| Formula | Symmetry | Case | Theory | Bulk modulus [GPa] | lab value |
|---|---|---|---|---|---|
| orthorhombic Ba2Si | Pnma | - | PET-OMAD-S (machine-learned potential) | 24 | - |
| rhombohedral WTiN | R3m | - | DFT-PBEsol | 274 | - |
| B2 PdCu | Pm-3m | - | optB86b-vdW | 170 | - |
| rhombohedral NaYS2 | R-3m | - | DFT (LDA) | 53 | - |
| cubic TaNiSi | F-43m | - | DFT-PBEsol | 203 | - |
| LiH | Fm-3m | at 10 GPa | DFT-PBEsol | 69 | LiH (Fm-3m) at ambient pressure: bulk modulus 32.4 GPa |
| trigonal Ti2NbCN2 | P3m1 | - | PET-OMAD-S (machine-learned potential) | 264 | - |
| BeZnS2 | P-4m2 | - | PET-OMAD-S (machine-learned potential) | 84 | - |
| rhombohedral CuInS2 | R-3m | - | DFT-PBEsol | 65 | CuInS2 (chalcopyrite, I-42d): bulk modulus 71.1 GPa |
| cubic NaLi2Sb | Fm-3m | - | DFT-PBEsol | 31 | - |
| B2 TiFe | - | - | DFT-PBEsol | 211 | - |
| tetragonal AlP | I-4m2 | - | DFT-PBEsol | 87 | AlP (F-43m): bulk modulus 95 GPa |
| CsCl-type Mg0.5Hg0.5 | - | - | DFT-PBEsol | 56 | - |
| LuTiRu2 | Fm-3m | - | DFT-PBEsol | 183 | - |
| B20 PtAl | - | under 2.5 GPa pressure | DFT-PBEsol | 215 | - |
| orthorhombic Rb6TeSe2 | Immm | - | DFT (LDA) | 17 | - |
| MgCd | Pmma | - | PET-OMAD-S (machine-learned potential) | 49 | - |
| cubic Be5Pd | F-43m | - | DFT-PBEsol | 154 | - |
| L12 Pt3Sc | - | - | PET-OMAD-S (machine-learned potential) | 201 | - |
| trigonal GaBP2 | P3m1 | - | DFT-PBEsol | 112 | - |
| tetragonal GaAl2N2As | I-4m2 | - | PET-MAD-S 1.6 (machine-learned potential) | 139 | - |
| fcc Zr | - | - | DFT-PBEsol | 96 | Zr (hexagonal, P63/mmc): bulk modulus 91 GPa |
| rhombohedral CaCN2 | R-3m | - | PET-OMat-S (machine-learned potential) | 67 | - |
| TaW2MoC4 | Pmm2 | - | DFT-PBEsol | 372 | - |